{"formula": "ZnCdGeO4", "sg": "Imma, no. 74", "xc": "PBE+D3(BJ)", "CBM effective mass [m0]": 0.20}
{"formula": "Ag2CrO2F", "sg": "C2/m", "xc": "PBE+U", "magnetic moment [μB per atom]": 0.50}
{"formula": "CrRuSr3O7", "sg": "Amm2, no. 38", "xc": "PBE+U", "unit-cell parameter a [Å]": 5.547, "b-axis length [Å]": 5.547, "unit-cell edge length c [Å]": 20.71}
{"formula": "K2GeF6", "sg": "P-3m1, no. 164", "case": "uniaxial strain ε = +1% along [0001]", "xc": "PBEsol", "computed minimum direct energy gap [eV]": 6.042}
{"formula": "Ni2Al3", "sg": "R-3m, no. 166", "xc": "r2SCAN", "volume [Å^3/atom]": 13.3}
{"formula": "HfAl2BaO6", "sg": "P4/mmm, no. 123", "xc": "r2SCAN", "harmonic mean of the directional hole effective masses [m0]": 2.015}
{"formula": "SnTl2Cl6", "sg": "Fm-3m, no. 225", "xc": "r2SCAN", "volume [Å^3/atom]": 27.9, "measured": "volume = 27.53 Å³/atom (diffraction)"}
{"formula": "Mn3Cu2SbO8", "sg": "R-3m, no. 166", "xc": "r2SCAN", "magnetic moment [μB per atom]": 0.86}
{"formula": "Mo6PtAl", "sg": "Pm-3", "xc": "PBE", "remark": "doubtful", "density of states N(E) averaged over approximately EF ± 0.2 eV [states/eV per atom]": 0.605}
{"formula": "WNbTaC3", "sg": "P3m1, no. 156", "xc": "PBEsol", "ΔEf [eV atom⁻¹]": -0.39}
{"formula": "WZrSb2O2", "sg": "Cm, no. 8", "xc": "HSEsol", "computed energy gap [eV]": 0.00}
{"formula": "NbNO", "sg": "I41md, no. 109", "case": "16 GPa", "xc": "GLLB-SC", "CBM effective mass [m0]": 0.43}
{"formula": "GaAlAg2S4", "sg": "I-4, no. 82", "xc": "LDA", "C13 [GPa]": 68.96, "C33 [GPa]": 94.01, "C44 [GPa]": 27.17, "VRH Poisson's ratio": 0.370, "speed of sound (longitudinal, polycrystalline) [km/s]": 4.937, "polycrystalline transverse sound velocity [km/s]": 2.241}
{"formula": "MnHgS2", "sg": "P3m1, no. 156", "case": "lattice fixed to that of CdMnS2", "xc": "PBEsol", "remark": "doubtful", "density of states N(E) averaged over approximately EF ± 0.2 eV [states/eV per atom]": 0.047, "spin polarization near EF [%]": 20.25}
{"formula": "Sb2Se2Te", "case": "sheet, +0.75% biaxial strain in its plane", "xc": "HSE06+D3(BJ)", "remark": "doubtful", "E_vac − E_CBM [eV]": 4.78}
{"formula": "Sr", "sg": "P63/mmc, no. 194", "xc": "LDA", "density of states N(E) averaged over approximately EF ± 0.2 eV [states/eV per atom]": 1.190, "mean magnitude of the group velocity on the Fermi surface [10⁵ m/s]": 2.153}
{"formula": "Cd6S5Se", "sg": "P3m1", "xc": "PBE", "CBM effective mass [m0]": 0.11}
{"formula": "Re3VZrHf", "sg": "P63mc, no. 186", "case": "-1.5% (0001) biaxial strain", "xc": "PBE", "density of states N(E) averaged over approximately EF ± 0.4 eV [states/eV per atom]": 0.796, "energy relative to the unstrained structure [meV per atom]": 10.52, "average in-plane normal stress (+ tensile, − compressive) [GPa]": -6.566}
{"formula": "MoV3O6", "sg": "R3, no. 146", "case": "lattice fixed to that of Nb3MoO6", "xc": "SCAN", "remark": "doubtful", "density of states N(E) averaged over approximately EF ± 0.2 eV [states/eV per atom]": 0.463, "spin polarization near EF [%]": 78.20, "maximum site-projected spin moment [μB]": 2.009}
{"formula": "BaHfPBi", "sg": "R3m, no. 160", "xc": "PET-MAD-S 1.6 (machine-learned potential)", "bulk elastic modulus [GPa]": 56}
{"formula": "Hg3AsSe4I", "case": "2D slab", "xc": "HSE06@PBE", "computed energy gap [eV]": 2.72}
{"formula": "CuCs2F6", "sg": "Fm-3m, no. 225", "xc": "vdW-DF-cx", "density of states N(E) averaged over approximately EF ± 0.2 eV [states/eV per atom]": 0.600, "spin polarization near EF [%]": 99.62, "maximum site-projected spin moment [μB]": 0.437}
{"formula": "N-phase NbNaO3", "case": "uniaxial strain ε = -0.75% along [0001]", "xc": "SevenNet-0 (machine-learned potential)", "energy relative to the unstrained structure [meV per atom]": 0.307, "uniaxial stress σ (positive in tension) [GPa]": -1.038}
{"formula": "HgCd3Mg2Te6", "sg": "Cm, no. 8", "xc": "MACE-MPA-0 (machine-learned potential)", "arithmetic mean of the Voigt and Reuss shear moduli [GPa]": 12.40, "VRH Young's modulus [GPa]": 33.09, "VRH Poisson's ratio": 0.335, "speed of sound (longitudinal, polycrystalline) [km/s]": 3.106, "polycrystalline transverse sound velocity [km/s]": 1.549, "Debye temperature derived from elastic moduli [K]": 156.4}
{"formula": "Pb2ZrHfO6", "sg": "P4/mmm", "case": "at 3 GPa", "xc": "PET-OMAD-S (machine-learned potential)", "volume [Å^3/atom]": 13.8}
{"formula": "ordered Mg0.5Zn0.5O", "sg": "P3m1, no. 156", "case": "uniaxial strain ε = -1.5% along [1-100]", "xc": "PBE", "static dielectric constant ε0": 7.8}
{"formula": "InY3N4", "sg": "R-3m, no. 166", "xc": "vdW-DF-cx", "ΔEf [eV atom⁻¹]": -1.68}
{"formula": "4H-Ge", "case": "-2% (0001) biaxial strain", "xc": "Tersoff (force field)", "volume [Å^3/atom]": 21.9, "measured": "unstrained Ge (Fd-3m): volume = 22.64 Å³/atom (298 K, diffraction)"}
{"formula": "HfGeSi2O8", "sg": "Imm2", "xc": "PBE", "harmonic mean of the directional hole effective masses [m0]": 1.616}
{"formula": "ordered Zr0.25Ti1.75N", "sg": "Cm, no. 8", "xc": "PET-OMat-S (machine-learned potential)", "lowest optical phonon frequency at Γ (imaginary shown as negative) [cm-1]": 104.0}
{"formula": "Cd2Hg2S3Se", "sg": "P3m1, no. 156", "case": "-1% (11-20) biaxial strain", "xc": "SevenNet-0 (machine-learned potential)", "energy relative to the unstrained structure [meV per atom]": 1.011, "average in-plane normal stress (+ tensile, − compressive) [GPa]": -0.580}
{"formula": "V2MgO6", "sg": "C2/m, no. 12", "xc": "PBE", "remark": "doubtful", "CBM effective mass [m0]": 2.74}